Computed values

Crystal & Symmetry & experiment & Theory & Result \\
\hline
F$_8$IrPb$_2$ & C2/m, monoclinic & - & r2SCAN meta-GGA & saturation magnetisation μ_0M_s 0.065 T \\
FLaPRu & P4/nmm, tetragonal & - & r2SCAN meta-GGA & saturation magnetisation μ_0M_s 0.044 T; electron spin polarisation at ε$_F$ 16 % \\
Co$_2$IrPd & P4/mmm, tetragonal & - & r2SCAN meta-GGA & saturation magnetisation μ_0M_s 1.21 T; electron spin polarisation at ε$_F$ -50 % \\
CoFeSc & Imma, orthorhombic & - & r2SCAN meta-GGA & saturation magnetisation μ_0M_s 0.84 T; electron spin polarisation at ε$_F$ -32 % \\
CoMn$_2$Pd & P4/mmm, tetragonal & - & r2SCAN meta-GGA & saturation magnetisation μ_0M_s 2.01 T; electron spin polarisation at ε$_F$ 23 % \\
As$_2$Cd$_2$CeLaO$_2$ & P4mm, tetragonal & - & r2SCAN meta-GGA & saturation magnetisation μ_0M_s 0.071 T \\
Mg5Ni6In & Cmmm & - & r2SCAN meta-GGA & saturation magnetisation μ_0M_s 0.12 T; electron spin polarisation at ε$_F$ 11 % \\
RhSc$_8$ & I4/mmm, tetragonal & - & r2SCAN meta-GGA & saturation magnetisation μ_0M_s 0.027 T; electron spin polarisation at ε$_F$ 0.0 % \\
GeNi$_8$Rh$_2$ & C2/m, monoclinic & - & r2SCAN meta-GGA & saturation magnetisation μ_0M_s 0.55 T; electron spin polarisation at ε$_F$ -49 % \\
MgRu$_5$Ta$_4$ & P4/mmm, tetragonal & - & r2SCAN meta-GGA & saturation magnetisation μ_0M_s 0.077 T; electron spin polarisation at ε$_F$ 53 % \\
SnWF6 & C2/c & - & r2SCAN+U & saturation magnetisation μ_0M_s 0.19 T \\
Eu$_4$I$_3$P$_2$ & P$\bar{3}$m1, trigonal & - & r2SCAN+rVV10 & saturation magnetisation μ_0M_s 1.06 T; electron spin polarisation at ε$_F$ 100 % \\
AlCuHf & Imma, orthorhombic & - & r2SCAN meta-GGA & saturation magnetisation μ_0M_s 0.23 T; electron spin polarisation at ε$_F$ -8 % \\
IrPa$_2$S$_6$ & P2$_1$/c, monoclinic & - & r2SCAN meta-GGA & saturation magnetisation μ_0M_s 0.064 T; electron spin polarisation at ε$_F$ 100 % \\
Ca2LaNi8Pt & R-3m & - & r2SCAN meta-GGA & saturation magnetisation μ_0M_s 0.15 T; electron spin polarisation at ε$_F$ -43 % \\
IrNi$_5$ & P4/mmm, tetragonal & - & r2SCAN meta-GGA & saturation magnetisation μ_0M_s 0.75 T; electron spin polarisation at ε$_F$ -60 % \\
Cs$_5$O$_6$Pu & C2/m, monoclinic & - & r2SCAN meta-GGA & saturation magnetisation μ_0M_s 0.041 T \\
O$_6$Pd$_2$Ru & P4$_2$/mnm, tetragonal & - & r2SCAN meta-GGA & saturation magnetisation μ_0M_s 0.24 T; electron spin polarisation at ε$_F$ 70 % \\
B$_6$Co$_{21}$In$_2$ & Fm$\bar{3}$m, cubic & - & r2SCAN meta-GGA & saturation magnetisation μ_0M_s 1.14 T; electron spin polarisation at ε$_F$ -53 % \\
LuUF6 & Fm-3m & - & r2SCAN+U & saturation magnetisation μ_0M_s 0.20 T \\
Cu$_6$FeSe$_8$Ti & P$\bar{4}$2m, tetragonal & - & r2SCAN meta-GGA & saturation magnetisation μ_0M_s 0.073 T; electron spin polarisation at ε$_F$ 62 % \\
Mn$_4$Ni$_{15}$Ta & P4/mmm, tetragonal & - & r2SCAN meta-GGA & saturation magnetisation μ_0M_s 1.12 T; electron spin polarisation at ε$_F$ -38 % \\
Cu$_2$F$_8$K & I422, tetragonal & - & r2SCAN meta-GGA & saturation magnetisation μ_0M_s 0.067 T; electron spin polarisation at ε$_F$ -100 % \\
Ag4PuF10 & I4/m & - & r2SCAN meta-GGA & saturation magnetisation μ_0M_s 0.11 T; electron spin polarisation at ε$_F$ 100 % \\
AlCo$_4$Ti & F$\bar{4}$3m, cubic & - & r2SCAN meta-GGA & saturation magnetisation μ_0M_s 0.84 T; electron spin polarisation at ε$_F$ -51 % \\
CLa$_5$Sn$_3$ & P6$_3$/mcm, hexagonal & - & r2SCAN meta-GGA & saturation magnetisation μ_0M_s 0.039 T; electron spin polarisation at ε$_F$ -50 % \\
AlBa$_2$CuF$_9$ & P2$_1$, monoclinic & - & r2SCAN+U & saturation magnetisation μ_0M_s 0.064 T \\
HfTa$_2$Te$_6$ & C2/m, monoclinic & - & r2SCAN+rVV10 & saturation magnetisation μ_0M_s 0.030 T; electron spin polarisation at ε$_F$ -2 % \\
C15 GdIr$_2$ & - & net moment 2.33 μB/atom (roughly, by magnetic measurements) & r2SCAN meta-GGA & saturation magnetisation μ_0M_s 1.52 T; electron spin polarisation at ε$_F$ 14 % \\
AgNiPdF6 & P42nm & - & r2SCAN+U & saturation magnetisation μ_0M_s 0.098 T; electron spin polarisation at ε$_F$ -100 % \\
AmCsSe$_2$ & P6$_3$/mmc, hexagonal & - & r2SCAN+rVV10 & saturation magnetisation μ_0M_s 0.52 T; electron spin polarisation at ε$_F$ 100 % \\
Mn$_2$NbSe$_6$ & C2/m, monoclinic & - & r2SCAN+rVV10 & saturation magnetisation μ_0M_s 0.41 T; electron spin polarisation at ε$_F$ 70 % \\